formula & symmetry & case & method & result & measured \\
\hline
ThSi2-type BaGe$_{2}$ & I4$_{1}$/amd & pH: 7 & a Pourbaix diagram (r2SCAN, with tabulated energies of ions and oxides) & Pourbaix decomposition energy at pH 7 and 1.23 V 5.66 eV atom⁻¹; fraction of atoms, not counting oxygen and hydrogen, that pass into solution or the gas phase at pH 7 and a potential of 1.23 V 100 %; volume ratio of oxygen-containing solid products to the parent phase at pH 7 and 1.23 V 0.0 & - \\
monoclinic AuNaO$_{2}$ & C2/m & temperature: 300 & Boltzmann equation in PET-MAD, on a structure that the potential relaxed and DFT didn't & ratio of coherences' conductivity κ$_{C}$ to total lattice thermal conductivity at 300 K (Boltzmann equation, machine-learned force field) 1 %; MLIP-BTE ratio of four-phonon to total scattering for heat-conducting modes at T = 300 K 12 %; phonon mean free path at which the normalized cumulative κ$_{L}$ reaches 0.5 (BTE with an MLFF, T = 300 K) 36.1 nm & - \\
tetragonal BaF$_{4}$Tl$_{2}$ & I4/mmm & - & r2SCAN, of the electrons alone, at long wavelengths & refractive index 1.791; birefringence magnitude 0.099 & - \\
Al3PS3 & Pmm2 & - & optB86b-vdW & volume 21.4 Å3/atom & - \\
orthorhombic CoO$_{8}$Sr$_{4}$Ta & Cmmm & - & r²SCAN & calculated density 6.35 g cm⁻³; E$_{compound}$ − E$_{competing}$ phases -29 meV per atom; E$_{coh}$ 5.94 eV atom⁻¹ & - \\
monoclinic BaMg$_{2}$O$_{8}$P$_{2}$ & P2$_{1}$/c & - & r²SCAN & electronic dielectric constant 2.40; wavenumber of the lowest optical phonon at the Γ point 49 cm⁻¹; highest zone-centre vibrational frequency including the LO shift 1164 cm⁻¹ & - \\
α-As$_{2}$Te$_{3}$ & C2/m & - & HSE06 & calculated direct band gap 0.80 eV & band gap 1.0 eV (monoclinic, 0 K) \\
monoclinic MoO$_{3}$·2H$_{2}$O & P2$_{1}$ & - & HSE06 & calculated band gap 3.52 eV & - \\
triclinic AsO$_{6}$Sb$_{3}$ & P$\bar{1}$ & - & HSE06 & calculated direct band gap 4.11 eV & - \\
trigonal Bi$_{2}$Mg$_{2}$Sr & P$\bar{3}$m1 & - & r2SCAN+rVV10 & electron band mass 0.22 m0 & - \\
orthorhombic Cu$_{2}$F$_{5}$K & Cmmm & - & r²SCAN & volume 12.8 Å3/atom & - \\
monoclinic AgAlCl$_{4}$ & Pc & - & HSE06 & calculated direct band gap 5.14 eV & - \\
monoclinic ordered TaSe$_{1.5}$S$_{1.5}$ & P2$_{1}$/m & no spin & vdW-DF3-opt2 & calculated density 7.01 g cm⁻³; density of states at the Fermi level 0.08 per eV per atom & - \\
orthorhombic F$_{2}$OSn & Pnma & - & r2SCAN+rVV10 & volume 13.8 Å3/atom & - \\
monoclinic NaPS$_{3}$ & Pm & - & r2SCAN+rVV10 & calculated direct band gap 0.57 eV & - \\
KCaI2Br & Cmcm & - & r2SCAN+rVV10 & DOS effective mass of electrons m$_{de}$ 0.75 m0; minimum directional electron effective mass 0.36 m0; electron effective mass in the heaviest direction 1.67 m0; vertical energy gap from the conduction band edge to the next band up 0.35 eV; density of states effective mass of holes m$_{dh}$ 1.40 m0; m$_{h}$* along the lightest direction 1.07 m0 & - \\
Sr2LuSbO6 & R-3 & - & r²SCAN & electronic dielectric constant 3.76; wavenumber of the lowest optical phonon at the Γ point 25 cm⁻¹; highest zone-centre vibrational frequency including the LO shift 766 cm⁻¹; mean wavenumber of the polar vibrational modes 116 cm⁻¹ & - \\
monoclinic Cd$_{9}$Cl$_{2}$Te$_{8}$ & C2 & - & r2SCAN+rVV10 & DOS effective mass of electrons m$_{de}$ 0.15 m0; minimum directional electron effective mass 0.14 m0; electron effective mass in the heaviest direction 0.17 m0; vertical energy gap from the conduction band edge to the next band up 1.54 eV; density of states effective mass of holes m$_{dh}$ 3.30 m0; m$_{h}$* along the lightest direction 0.64 m0 & - \\
tetragonal BeLiPd & P4/nmm & - & PBEsol & enthalpy of formation -0.27 eV atom⁻¹ & - \\
SrPt2Si2 & P4/nmm & - & r2SCAN+rVV10 & magnetic moment 0.00 μ_B/atom & - \\
CdAl2SiAs4 & I-42m & - & HSE06 with spin-orbit coupling & calculated band gap 2.01 eV & - \\
rhombohedral CaF$_{2}$HNa & R$\bar{3}$m & - & HSE06 & calculated band gap 5.49 eV & - \\
rhombohedral LiNaNb$_{2}$O$_{6}$ & R3 & - & r²SCAN & volume 11.4 Å3/atom & - \\
hexagonal C$_{8}$La & P6/mmm & - & PBEsol, fully quasi-harmonic & mean linear thermal expansion coefficient at 300 K (full QHA, PBEsol) 2.3 10⁻⁶/K & - \\